Computed values

Ba2Cu2BiAs in P-6m2, 1 + 1 superlattice by DFT (PBEsol) → volume 27.2 Å³ per atom
Zr4Co4NiPd in Pmmm, 1 + 1 superlattice by DFT (PBEsol) → volume 15.1 Å³ per atom
ordered K₀.₅Na₀.₅CdSb in P3̄m1 by PET-OMAD-S (machine-learned potential) → volume 29.0 Å³ per atom
Zr₂NbVC₂N₂ in P2/m, periodic 2/2 multilayer by HSE03+SOC → volume 11.0 Å³ per atom
ordered GaTe₀.₂₅Se₀.₂₅S₀.₅ in P3m1, periodic 3/3 multilayer by rev-vdW-DF2 → volume 24.8 Å³ per atom
AgGaSeS in Pmm2, periodic 1/1 multilayer by DFT-LDA → volume 21.9 Å³ per atom
PtAuAl in Cmme, periodic 2/2 multilayer by PET-OMat-S (machine-learned potential) → volume 15.9 Å³ per atom
Pd₃Al in Pm3̄m by hybrid DFT (HSE06) → volume 14.5 Å³ per atom
zirconium digermanide in Fddd by DFT (PBEsol) → volume 17.6 Å³ per atom [experiment: ZrGe2 (Cmcm): volume = 17.78 Å³/atom (diffraction)]
ordered Ba₀.₅Sr₀.₅NiSn in P2₁/m, periodic 2/2 multilayer by SevenNet-0 (machine-learned potential) → volume 26.7 Å³ per atom
AgAuCu₄ in C2/m, periodic 2/2 multilayer by EAM (force field) → volume 13.9 Å³ per atom
ordered BaGa₃Si₀.₅Ge₀.₅ in Amm2, periodic 1/1 multilayer by DFT (r2SCAN) → volume 22.3 Å³ per atom
ordered CdSi₀.₅Ge₀.₅N₂ in I4̄, periodic 3/3 multilayer by DFT (r2SCAN) → volume 12.5 Å³ per atom
LaAg2AlPb in I4mm, 1 + 1 superlattice by DFT (PBEsol) → volume 22.9 Å³ per atom
ordered Mg₀.₅Zn₀.₅S₀.₂₅Se₀.₇₅ in P4̄2₁m, periodic 2/2 multilayer by DFT (PBEsol) → volume 23.3 Å³ per atom
Rh2AlGa in R-3m, 2 + 2 superlattice by DFT (r2SCAN) → volume 13.4 Å³ per atom
CrFe2Ru in I-4m2 by DFT (r2SCAN) (remark: doubtful) → volume 12.9 Å³ per atom
Ca₂PtRhSi₂ in P2₁/m, periodic 2/2 multilayer by PET-OMat-S (machine-learned potential) → volume 20.1 Å³ per atom
Ag₄InBi in F4̄3m by PET-OMAD-S (machine-learned potential) → volume 20.1 Å³ per atom
Hf2Sc4CuAu in Pmmm, 1 + 1 superlattice by PET-OMat-S (machine-learned potential) → volume 20.8 Å³ per atom
V2Ru2CoNiPt2 in Pmmm, 1 + 1 superlattice by DFT (PBEsol) → volume 12.7 Å³ per atom
FeCoNi₃ in R3m by SevenNet-l3i5 (machine-learned potential) → volume 10.9 Å³ per atom
ordered InAs₀.₅P₀.₅ in P4/mmm, periodic 3/3 multilayer by DFT (r2SCAN) → volume 21.9 Å³ per atom
YBiIn2O6 in P-6m2, 2 + 2 superlattice by DFT (PBEsol) → volume 14.6 Å³ per atom